DFT results

| formula | space group | case | functional | remark | result | experiment |
|---|---|---|---|---|---|---|
| tetragonal Ba3Cu2O5S2Sc2 | #139 | neutral O-site vacancy (V_O) (site 1 of 2), 28 atoms/cell | HSE06 hybrid DFT | - | calculated widest DOS gap near the Fermi level E_F 1.092 eV; calculated occupied-unoccupied gap 1.092 eV | undoped Ba3Cu2O5S2Sc2 (I4/mmm): band gap 3.24 eV (powder, diffuse reflectance) |
| CuNiIrS4 | Imma | Rh substituting for Ir, 1 in 4 | HSEsol | doubtful: the average over energy may be far from the value at the Fermi level itself, and can even change the other way | density of electronic states g(E) within roughly 0.4 eV on either side of the Fermi level 0.213 states/eV per atom | - |
| trigonal MoNbSeTe3 | #156 | neutral Mo antisite on the Se site (Mo_Se), 24 atoms/cell | r2SCAN+rVV10 | - | average outward relaxation of the first-neighbor shell around the defect 0.133 angstrom; greatest distance moved by any host atom 0.192 angstrom | - |
| tetragonal Al3Rh | #136 | Ge on the Al site (Ge_Al) (2-fold site), on 1 of 24 sublattice sites | HSE06 hybrid DFT | - | density of electronic states g(E) within roughly 0.4 eV on either side of the Fermi level 0.172 states/eV per atom | - |
| trigonal Ag3AuPt2 | #164 | - | vdW-DF-cx | - | density of electronic states g(E) within roughly 0.4 eV on either side of the Fermi level 0.378 states/eV per atom | - |
| monoclinic Ga2In3N8Y3 | #6 | neutral N-site vacancy (V_N) (site 5 of 8), 32 atoms/cell | HSE06 hybrid DFT | - | calculated widest DOS gap near the Fermi level E_F 1.071 eV; calculated occupied-unoccupied gap 0.000 eV | - |
| tetragonal AlFe2 | #141 | (110) surface, 6.3 Å thin film | MACE-MPA-0 (machine-learned potential) | - | surface energy γ 2.2 J m⁻² | - |
| orthorhombic Al2Fe3 | #43 | (010) surface, 9.2 Å thin film | DFT (PBEsol) | - | density of electronic states g(E) within roughly 0.2 eV on either side of the Fermi level 0.786 states/eV per atom; spin polarization near the Fermi level -36.90 %; maximum local spin moment 2.378 μ_B | - |
| Mg2LaZn2Sn2 | - | (11-20) film, about 9 Å thick (on the ordered crystal's own axes) | HSE06 hybrid DFT | - | work function Φ 3.9 eV | - |
| monoclinic Al3As5Ga3Sb | #6 | neutral As-site vacancy (V_As) (site 2 of 5), 24-atom supercell, referenced to the pure elements | HSE06 hybrid DFT | doubtful: it includes the strain energy of another functional's geometry | E_form 3.6 eV | - |
| SrAg5In | I-4m2 | (100) surface, 7.2 Å film | r2SCAN meta-GGA | - | work function Φ 4.0 eV | - |
| orthorhombic Ag3Pd | #59 | - | TASK | - | density of electronic states g(E) within roughly 0.2 eV on either side of the Fermi level 0.223 states/eV per atom | - |
| rhombohedral AlBa2Zn | #160 | - | r2SCAN meta-GGA | - | atomic volume 41 Å3/atom | - |
| orthorhombic Al3AsInP3 | #25 | neutral Al-site vacancy (V_Al) (site 3 of 3), 32 atoms/cell | OFR2 | doubtful: the moment doesn't fit the electron count, so bands are partly filled on this k-mesh | cell spin magnetic moment 1.666 μ_B; maximum local spin moment 0.268 μ_B | - |
| orthorhombic Cd3SeTe3Zn | #25 | Ga on the Cd site (Ga_Cd) (next to 1 Se and 3 Te), on 1 of 12 sublattice sites | HSE06 hybrid DFT | doubtful: the moment doesn't fit the electron count, so bands are partly filled on this k-mesh | calculated widest DOS gap near the Fermi level E_F 1.076 eV; calculated occupied-unoccupied gap 0.000 eV; cell spin magnetic moment 0.750 μ_B; maximum local spin moment 0.176 μ_B | - |
| V4C3 | Cmmm | - | HISS | - | density of electronic states g(E) within roughly 0.4 eV on either side of the Fermi level 0.418 states/eV per atom | - |